First-principles data

Formula & Space group & Case & Method & Remark & Result & experiment \\
\hline
monoclinic Sc4AsSb2Bi & P2/m & at 1.5 GPa & GGA-PBEsol & - & average volume per atom 23.3 Å^3/atom & - \\
tetragonal tungstia & P4/nmm & - & GAM & - & average volume per atom 14.7 Å^3/atom & volume 13.83 Å³/atom (diffraction) \\
tetragonal Ba2Mg4Au2ZnCd & P4mm & - & HSE & doubtful & electronic density of states near the Fermi level (within about 0.4 eV) 0.509 states/eV per atom & - \\
hexagonal TiNbAlC & P-6m2 & - & SevenNet-0 (machine-learned potential) & - & Hill shear modulus 56.25 GPa; Hill-averaged Young's modulus 149.5 GPa; ω_max(Γ) of the simulation cell 615.5 1/cm; energy per atom referenced to the P-3m1-ordered phase with 0% unlike pairs -0.063 meV atom⁻¹; Hill-averaged Poisson ratio 0.329; longitudinal acoustic velocity (polycrystalline average) 6.523 km s⁻¹ & - \\
Mn2V3Pt2Ni3 & P4/mmm & - & GGA-PBEsol & - & crystallographic density D_x 11.03 g/cm³; average nearest-neighbor distance 2.548 Å; lattice parameter a 2.629 Å; lattice parameter c 18.05 Å; mean distance between the vanadium site and the 12 closest atoms 2.598 Å & - \\
monoclinic ZnCd5Se3Te3 & Pm & - & SevenNet-0 (machine-learned potential) & - & Hill shear modulus 11.48 GPa; Hill-averaged Young's modulus 31.36 GPa; Hill-averaged Poisson ratio 0.365; longitudinal acoustic velocity (polycrystalline average) 3.161 km s⁻¹; v_t (polycrystal) 1.457 km s⁻¹; Debye temperature derived from elastic moduli 154.1 K & - \\
triclinic C9H8BrNO & P-1 & at 2 GPa & rVV10 & - & lowest optical-branch frequency at the BZ center (negative for an imaginary mode) 61.39 1/cm & - \\
orthorhombic Ag3AlF8 & C222 & uniaxial strain ε = -2% along [100] & r²SCAN & - & average volume per atom 15.3 Å^3/atom & - \\
cubic Ge3Cl8 & F-43c & at 6 GPa & HSE06+D3(BJ) & - & computed E_g^dir 5.152 eV; m_h* (harmonic average over directions) 4.019 m₀ & - \\
YFeNi4 & F-43m & - & r2SCAN+rVV10 & doubtful: it includes the strain energy of another functional's geometry & ΔE_f -0.17 eV/atom & - \\
tetragonal GdMoO4 & I41/amd & - & r2SCAN+SOC & - & electronic density of states near the Fermi level (within about 0.4 eV) 0.357 states/eV per atom; largest atomic spin magnetic moment 6.749 μ_B; largest orbital moment magnitude on any atom 0.079 μ_B & - \\
YLu2TaO7 & Cmcm & +0.75% biaxial strain in the (001) plane & HSE & - & lattice parameter a 7.409 Å; lattice constant b 10.45 Å; lattice parameter c 7.371 Å; crystallographic density D_x 8.514 g/cm³; average nearest-neighbor distance 2.081 Å; shortest Y nearest-neighbour distance 2.297 Å & - \\